Simulation summary

Calculations on TiV8W3 in P3m1 with r2SCAN yield a mean atomic volume of 14 Å^3/atom.

With r2SCAN+U+rVV10, we obtain for bobjonesite (VO(SO4)·3H2O) a mean atomic volume of 9 Å^3/atom. In the lab, it shows a volume of 9.90 Å³/atom (diffraction).

With r2SCAN, we obtain for Ba1 Rh2 Sn2 in Fddd, #70 a mean atomic volume of 25 Å^3/atom.

Calculations on C20H22MnN12O4 in P-1, #2 with r2SCAN+rVV10 yield a mean atomic volume of 9 Å^3/atom.

With r2SCAN, we obtain for Ca2 Mn1 Pt3 Si4 in P-4m2, #115 a mean atomic volume of 17 Å^3/atom.

With r2SCAN, we obtain for K1 Li1 O4 Pu2 in Cmcm, #63 a mean atomic volume of 16 Å^3/atom.

With r2SCAN, we obtain for Ca4 Ga1 Pd3 in Pmm2, #25 a mean atomic volume of 24 Å^3/atom.

With r2SCAN, we obtain for As3 Ba2 Pd4 Sb1 in P-4m2, #115 a mean atomic volume of 22 Å^3/atom.

Calculations on Au1 Mg4 Zn3 in R-3m, #166 with r2SCAN yield a mean atomic volume of 17 Å^3/atom.

With r2SCAN, we obtain for In6 Y5 in Immm, #71 a mean atomic volume of 28 Å^3/atom.

Calculations on Ba2PdRuO6 in I4/m with r2SCAN yield a mean atomic volume of 14 Å^3/atom.

Calculations on Sr3CoTaO7 in Fmm2 with r2SCAN+U yield a mean atomic volume of 14 Å^3/atom.

Calculations on RbAc(SeO3)2 in Cc with r2SCAN yield a mean atomic volume of 19 Å^3/atom.

Calculations on Au2 Zn7 in P-3m1, #164 with r2SCAN yield a mean atomic volume of 15 Å^3/atom.

With r2SCAN, we obtain for Pd3 Si1 Sr4 in Pmm2, #25 a mean atomic volume of 28 Å^3/atom.

With r2SCAN, we obtain for Ag3 H1 S2 in R-3m, #166 a mean atomic volume of 21 Å^3/atom.

With r2SCAN, we obtain for Al1 Au2 Mg3 Y3 in P-62m, #189 a mean atomic volume of 23 Å^3/atom.

With r2SCAN, we obtain for S2 Y3 in R-3m, #166 a mean atomic volume of 24 Å^3/atom.

With r2SCAN, we obtain for Rb2NaReO4 in I-4 a mean atomic volume of 19 Å^3/atom.

Calculations on Pt2 Sc1 Y2 in P4/mbm, #127 with r2SCAN yield a mean atomic volume of 22 Å^3/atom.

With r2SCAN+U, we obtain for Cs2 F12 Li1 Ti3 in R-3m, #166 a mean atomic volume of 16 Å^3/atom.

Calculations on As2 La1 Ni1 Pd1 in P4/nmm, #129 with r2SCAN yield a mean atomic volume of 18 Å^3/atom.

With r2SCAN+rVV10, we obtain for K1 Na5 Se3 in Cmcm, #63 a mean atomic volume of 27 Å^3/atom.

Calculations on Sr3Mg2Zn4 in C2/m with r2SCAN yield a mean atomic volume of 27 Å^3/atom.